At the r2SCAN+D3(BJ) level, chlorogermane (Cmc2$_{1}$) ((001)-plane biaxial strain: -2%) shows a volume of 16 Å³ per atom. At the PET-OMAD-S (machine-learned potential) level, Pt3Au (Cmmm) shows a volume of 15 Å³ per atom. At the PBEsol level, NbWGe2Si2 (C2/m) (at 2.5 GPa) shows a volume of 14 Å³ per atom. According to r²SCAN, CaAg$_{2}$SiS$_{4}$ (Pmn2$_{1}$) ((001)-plane biaxial strain: +1.5%) has a volume of 23 Å³ per atom. At the PBEsol+SOC level, Al$_{2}$Ag$_{2}$Y (I4/mmm) shows a volume of 20 Å³ per atom. At the SevenNet-0+D3(BJ) (machine-learned potential) level, PbBaBr (R$\bar{3}$m) shows a volume of 37 Å³ per atom. According to rVV10, CH$_{7}$N$_{7}$O$_{4}$ (Pc) (pressure: 3 GPa) has a volume of 8 Å³ per atom. In the lab, CH7N7O4 (Pc) at ambient pressure shows a volume of 9.59 Å³/atom (293 K, diffraction). According to PBEsol, Sn$_{2}$FeTi$_{5}$O (Cm) has a volume of 15 Å³ per atom. At the PBEsol level, CuMnZr$_{2}$ (I4/mmm) shows a volume of 16 Å³ per atom. At the PBEsol level, Zr$_{7}$LaSi$_{8}$ (Cm) shows a volume of 18 Å³ per atom. According to rVV10, CH$_{2}$ClI (Pna2$_{1}$) (pressure: 2 GPa) has a volume of 17 Å³ per atom. Experiment gives CH2ClI (Pna21) at ambient pressure a volume of 20.71 Å³/atom (180 K, diffraction). At the PBEsol level, BiKSTe (R3m) shows a volume of 31 Å³ per atom.